DFT results

Cs substituting for Rb (Cs_Rb) in tetragonal RbLiTe (P4/nmm) (1 out of 16) was studied in hybrid DFT (HSE06), where its calculated widest gap near the Fermi level equals 3.087 eV and its calculated gap between filled and empty levels equals 3.087 eV.

A neutral S vacancy (V_S) (next to 3 Cd and 1 Zn) in trigonal ordered Cd0.25Zn0.75S0.5Te0.5 (P3m1) (32-atom supercell) was studied in r²SCAN+SOC, where its calculated widest gap near the Fermi level equals 0.435 eV and its calculated gap between filled and empty levels equals 0.435 eV.

Within hybrid DFT (HSE06), As substituting for In (As_In) in rock-salt indium nitride (Fm-3m) (1 out of 16) is found to have a calculated widest gap near the Fermi level of 0.293 eV and a calculated gap between filled and empty levels of 0.293 eV. Experimentally, undoped InN (P63mc) has a band gap of 0.7 eV (photoluminescence).

Within DFT-LDA, In substituting for B (next to 1 As and 3 P) in Al3B3P4As2 (Cm) (1 in 6) is found to have a calculated widest gap near the Fermi level of 0.270 eV and a calculated gap between filled and empty levels of 0.270 eV.

Ga substituting for Cu in 2H-CuAlO2 (P63/mmc) (1 in 8) was studied in DD-PBE0 (remark: doubtful), where its calculated widest gap near the Fermi level equals 0.949 eV and its calculated gap between filled and empty levels equals 0.949 eV.

monoclinic K2NaInBr4 (P2/m) was studied in r²SCAN+rVV10, where its calculated widest gap near the Fermi level equals 3.131 eV and its calculated gap between filled and empty levels equals 3.131 eV.

Within B3LYP, Ba substituting for Sr (15-fold site) in Sr2GeO4 (Ama2) (1 in 8) is found to have a calculated widest gap near the Fermi level of 5.264 eV and a calculated gap between filled and empty levels of 5.264 eV.

Within hybrid DFT (HSE06), a neutral Cd vacancy (site 1 of 4) in Cd4Zn2S5Te (Cm) (24-atom cell) (remark: doubtful: the moment doesn't fit the electron count, so bands are partly filled on this k-mesh) is found to have a calculated widest gap near the Fermi level of 1.737 eV, a calculated gap between filled and empty levels of 0.000 eV, a net spin moment of the cell of 0.983 μB and a largest spin moment on one atom of 0.250 μB.

A neutral Cs vacancy (V_Cs) in trigonal CsAu3S2 (P-3m1) (36-atom supercell) was studied in HLE17, where its calculated widest gap near the Fermi level equals 3.536 eV and its calculated gap between filled and empty levels equals 0.000 eV.

Within hybrid DFT (HSE06), neutral antisite Y on the Lu sublattice (Y_Lu) in monoclinic La2YLuO6 (P2_1/c) (40-atom supercell) is found to have a calculated widest gap near the Fermi level of 6.373 eV and a calculated gap between filled and empty levels of 6.373 eV.

Ba substituting for Ca (Ba_Ca) in orthorhombic calcium titanate (1 out of 8) was studied in SCAN0, where its calculated widest gap near the Fermi level equals 4.923 eV and its calculated gap between filled and empty levels equals 4.923 eV. Experimentally, undoped CaTiO3 (Pnma) has a band gap of 3.5 eV (powder).

Within DD-r²SCANH, Sb substituting for Te (Sb_Te) in trigonal cesium tellurite (P3) (1 out of 6) (remark: doubtful) is found to have a calculated widest gap near the Fermi level of 3.790 eV.

Within hybrid DFT (HSE06), tetragonal KCaAs (P4/nmm) is found to have a calculated widest gap near the Fermi level of 2.061 eV and a calculated gap between filled and empty levels of 2.061 eV.

Within hybrid DFT (HSE06), KAuCl4 (P21/c) (remark: doubtful) is found to have a calculated widest gap near the Fermi level of 2.890 eV.

Within hybrid DFT (HSE06), Tl substituting for In in Sr3In2P4 (Pnnm) (12.5% Tl) is found to have a calculated widest gap near the Fermi level of 1.189 eV and a calculated gap between filled and empty levels of 1.189 eV.

Within optB88-vdW, orthorhombic silver thiophosphate (Pmn2_1) is found to have a calculated widest gap near the Fermi level of 1.013 eV and a calculated gap between filled and empty levels of 1.013 eV. In experiments on it, the band gap is 2.43 eV (powder, diffuse reflectance).

Within DD-RSH-CAM, C substituting for N (C_N) in tetragonal ZnHfN2 (I-42d) (1 out of 16) (remark: doubtful) is found to have a calculated widest gap near the Fermi level of 1.708 eV.

Neutral antisite Ga on the As sublattice (Ga_As) in monoclinic ordered Ga0.5Al0.5As0.25Sb0.75 (C2) (32-atom supercell) was studied in hybrid DFT (HSE06), where its calculated widest gap near the Fermi level equals 0.673 eV and its calculated gap between filled and empty levels equals 0.000 eV.

monoclinic KLaSiSe4 (P2_1) was studied in DFT (r2SCAN), where its calculated widest gap near the Fermi level equals 2.660 eV and its calculated gap between filled and empty levels equals 2.660 eV.

Within RS-DDH, rhombohedral LiFeTi2O6 (R3) (remark: not the ground state) is found to have a calculated widest gap near the Fermi level of 3.268 eV, a calculated gap between filled and empty levels of 3.268 eV and a largest spin moment on one atom of 4.099 μB.

Sr substituting for K (Sr_K) (next to 4 Ag, 4 As, 4 K and 3 Na) in monoclinic ordered K1.5Na0.5AgAs (Pm) (1 out of 12) was studied in hybrid DFT (HSE06), where its calculated widest gap near the Fermi level equals 1.212 eV and its calculated gap between filled and empty levels equals 0.000 eV.

Within DFT (r2SCAN), Pb substituting for Ga (Pb_Ga) in α-silver gallium oxide (R-3m) (1 out of 13) is found to have a calculated widest gap near the Fermi level of 0.676 eV and a calculated gap between filled and empty levels of 0.000 eV. Experiment gives undoped AgGaO2 (α, R-3m) a band gap of 2.4 eV.

Ga substituting for N in pyrite-type GeN2 (Pa-3) (1 in 16) was studied in WC, where its calculated widest gap near the Fermi level equals 0.401 eV and its calculated gap between filled and empty levels equals 0.000 eV.

Within DFT (PBEsol), triclinic Hg2Zn5Se2Te5 (P1) is found to have a calculated widest gap near the Fermi level of 0.256 eV and a calculated gap between filled and empty levels of 0.256 eV.